Calculated properties

At the HSE06@PBE level, GeSiO4 (space group I41md) shows a computed electronic band gap of 4.99 eV.
At the PBEsol0 level, a 2D sheet of WS2 (tungsten disulphide) shows an E_vac − E_VBM of 6.43 eV.
At the r2SCAN+D3(BJ) level, a 2D sheet of BiSbSeTe2 (two layers, parallel, Te over Se) (remark: doubtful) shows an E_vac − E_CBM of 4.38 eV.
At the GGA-PBEsol level, CsLuSeS (space group P2/m) (1 + 1 superlattice) (remark: doubtful) shows an electron effective mass of 0.41 m0.
At the GGA-PBEsol level, Fe2Co2PdPtNi2 (space group Pmmm) (1 + 1 superlattice) shows a net spin moment of 1.38 μ_B/atom.
According to GGA-PBEsol, Pb3CdSe2S2 (space group R3m) (2 + 2 superlattice) has a cell volume per atom of 25.4 Å³/atom.
At the r²SCAN level, HfSnCO (space group R3m) shows a ρ of 7.933 g/cc, an average nearest-neighbor distance of 2.222 Å, a lattice parameter a of 3.305 Å, a cell parameter along the c axis of 21.59 Å and an average nearest-neighbor distance around Sn (CN = 6) of 2.828 Å.
At the GGA-PBEsol level, Al2AsP (space group P3m1) (3 + 3 superlattice) shows an electron effective mass of 0.38 m0.
According to GGA-PBEsol, a 2D sheet of TaSTe (two layers, parallel, S over S) has a DOS within ~0.2 eV of E_F of 0.709 states/eV per atom.
According to GGA-PBE, RuRhCoNi (space group Pm) (1 + 1 superlattice) has a DOS within ~0.4 eV of E_F of 1.264 states/eV per atom, a spin polarization ratio near the Fermi energy of -21.93 % and a largest local magnetic moment (spin contribution) of 1.774 Bohr magnetons.
At the GGA-PBE level, Na2BiSbS3Te (space group Cm) (3 + 3 superlattice) shows an average nearest-neighbor distance around Bi (CN = 6) of 2.940 Å and an average nearest-neighbor distance around Sb (CN = 6) of 2.871 Å.
At the LAK level, CsLuSe2 (space group R-3m) shows a m_h* (harmonic average over directions) of 0.478 m0.
According to PBE+D3(BJ), a sheet of BiSbTe3 (two layers, turned 180°, Te over Sb) has a bilayer binding energy of 0.437 J m-2.
At the LDA level, a 2D sheet of SnSb2Te4 (remark: doubtful: it includes the strain energy of another functional's geometry) shows an E_f of -0.06 eV/atom.
At the GGA-PBEsol level, MgCuSn (space group F-43m) shows a DOS within ~0.4 eV of E_F of 0.337 states/eV per atom.
At the LDA level, a 2D sheet of MoSSe (two layers, parallel, S over Se) shows a bilayer binding energy of 0.160 J m-2.
According to PET-OMat-S (machine-learned potential), Ti2NbVCr2N6 (space group P3m1) (1 + 1 superlattice) has an E_f of -1.06 eV/atom.
According to PBE+D3(BJ), a 2D sheet of ZrTe2 (zirconium ditelluride) (two layers, parallel, Te over a deeper Te) has a DOS within ~0.2 eV of E_F of 0.319 states/eV per atom and a bilayer binding energy of 0.538 J m-2.
At the SevenNet-0 (machine-learned potential) level, Mg4S2TeSe (space group R3m) (1 + 1 superlattice) shows an elastic constant C44 of 14.38 GPa, a polycrystalline Poisson's ratio ν (Hill average) of 0.330, a v_L (polycrystal) of 4.880 km s⁻¹, an isotropic aggregate V_S of 2.458 km s⁻¹ and a Debye temperature from elastic constants of 274.5 K.
At the PET-MAD-S 1.6 (machine-learned potential) level, MgZnCd2Te4 (space group P-4m2) (1 + 1 superlattice) shows an elastic constant C44 of 20.73 GPa, a polycrystalline Poisson's ratio ν (Hill average) of 0.329, a v_L (polycrystal) of 3.397 km s⁻¹, an isotropic aggregate V_S of 1.716 km s⁻¹ and a Debye temperature from elastic constants of 178.5 K.
According to revPBE, Ta2MoCo (space group Fm-3m) (remark: doubtful: it includes the strain energy of another functional's geometry) has an E_f of -0.14 eV/atom.
According to GGA-PBEsol, CoNiCu2 (space group P2/m) (1 + 1 superlattice) has a net spin moment of 0.58 μ_B/atom.
According to r²SCAN, K2AgP (space group Cmcm) has a computed electronic band gap of 1.45 eV.
According to PET-OMat-S (machine-learned potential), cubic BZO (space group Pm-3m) has a cell volume per atom of 15.2 Å³/atom. In experiments on it, the volume is 14.73 Å³/atom (diffraction).